{"formula": "LaCuOSe", "sg": "P4/nmm, #129", "xc": "DFT-LDA", "enthalpy of formation [eV per atom]": -2.16}
{"formula": "Ba₂YCu₄O₈", "sg": "Cmmm, #65", "xc": "r²SCANh", "magnetization M [μB/atom]": 0.02}
{"formula": "CsCl-type RhAl", "xc": "RPBE", "a-axis lattice constant [Å]": 3.020, "experimental value": "a = 2.99 Å (CsCl type)"}
{"formula": "Be₂SiO₄", "sg": "R3̄, #148", "xc": "SCAN", "stiffness matrix element C33 [GPa]": 408, "stiffness matrix element C44 [GPa]": 93.1, "stiffness matrix element C66 [GPa]": 98.2, "experimental value": "C33 = 391 GPa (phenacite, single crystal, 298 K), C44 = 91.4 GPa (phenacite, single crystal, 298 K)"}
{"formula": "Cs₂MgGe₃Se₈", "sg": "P2₁2₁2₁, #19", "xc": "vdW-DF-cx", "calculated bandgap [eV]": 1.37, "experimental value": "band gap = 2.04 eV (orthorhombic)"}
{"formula": "LiNbO3-type LiTaO₃", "case": "on the r2SCAN structure", "xc": "B3LYP", "calculated bandgap [eV]": 5.73, "experimental value": "band gap = 4.7 eV"}
{"formula": "rock-salt ScN", "sg": "Fm3̄m, #225", "xc": "HSE06 hybrid DFT", "calculated smallest valence-to-conduction band separation at the same k-point [eV]": 2.00, "experimental value": "smallest direct gap = 2.1 eV (rock-salt)"}
{"formula": "FePS3", "sg": "C2/m", "xc": "MS2", "remark": "without LO-TO splitting", "maximum zone-center phonon frequency (no LO-TO splitting) [cm⁻¹]": 625, "experimental value": "highest zone-centre phonon = 580 cm⁻¹ (at room temperature, by Raman scattering, on a single crystal)"}
{"formula": "Eu₂W₃O₁₂", "sg": "C2/c, #15", "xc": "BLYP", "Eu spin moment [Bohr magnetons]": 6.02}
{"formula": "monoclinic Cu₂GeS₃", "sg": "Cc, #9", "xc": "r2SCAN meta-GGA", "E_coh [eV per atom]": 3.83}
{"formula": "WOF₄", "sg": "P1̄, #2", "xc": "HSE06+D3", "remark": "D3 may have made this false", "average volume per atom [Å^3/atom]": 14.6, "experimental value": "WOF4 (C2/m): volume = 14.86 Å³/atom (diffraction)"}
{"formula": "BGO (Bi₄Ge₃O₁₂)", "case": "on the r2SCAN structure", "xc": "HSE06 hybrid DFT", "calculated bandgap [eV]": 4.94, "experimental value": "band gap = 4.1 eV (eulytite, 298 K, approximate value)"}
{"formula": "cryolite (Na₃AlF₆)", "xc": "r2SCAN meta-GGA", "remark": "of the electrons alone, at long wavelengths", "refraction index": 1.35, "birefringence Δn": 0.00157, "experimental value": "refractive index = 1.338, size of the birefringence = 0.001 (cryolite, monoclinic, at 589 nm, maximum birefringence)"}
{"formula": "alpha-KNO₃", "xc": "HSEsol", "calculated bandgap [eV]": 5.09}
{"formula": "chrysoberyl (BeAl₂O₄)", "xc": "r²SCAN+D3", "B_0 [GPa]": 240, "experimental value": "bulk modulus = 242 GPa (chrysoberyl, single crystal, isothermal, pressure derivative assumed 4, static compression)"}
{"formula": "Pd2ZrGa", "sg": "Fm-3m", "xc": "BLYP", "a-axis lattice constant [Å]": 6.569, "experimental value": "a = 6.375 Å (polycrystal, powder XRD)"}